DFT results

## niobium phosphide (P-6m2, No. 187)
MACE-MPA-0 (machine-learned potential) results
volume: 15.5 Å^3/atom

## monoclinic cobalt monogermanide, biaxial ε∥ = +1.2%, (001) plane
PBEsol results
volume: 13.0 Å^3/atom

## W2Ni3Si (P63/mmc, No. 194)
r2SCAN+rVV10 results
volume: 11.9 Å^3/atom

## Hg3S2Se (P3m1, No. 156), at 4 GPa
Stillinger-Weber (force field) results
volume: 24.6 Å^3/atom

## galena (lead sulfide) (Fm-3m, No. 225), +3.6% [111] uniaxial strain
PBE results
volume: 27.4 Å^3/atom
experimental value: unstrained PbS (Fm-3m): volume = 26.15 Å³/atom (diffraction)

## SrZrSi2 (Amm2, No. 38)
PBEsol results
volume: 21.9 Å^3/atom

## WTi3Si4 (Pmm2, No. 25), -0.5% [001] uniaxial strain
r2SCAN results
volume: 14.7 Å^3/atom

## GaAl5As6 (Cm, No. 8), -1% [100] uniaxial strain
PET-OMAD-S (machine-learned potential) results
volume: 22.8 Å^3/atom

## CrFeNi2 (Pmmm), +0.8% biaxial strain in the (001) plane
PBE results
volume: 11.5 Å^3/atom

## SnSeS (P-3m1)
rev-vdW-DF2 results
volume: 24.1 Å^3/atom

## LaNiZn (P-62m, No. 189)
LDA results
volume: 18.5 Å^3/atom

## Pd4S5F3 (Imm2), at 9 GPa
CHGNet 0.3.0 (machine-learned potential) results
volume: 15.6 Å^3/atom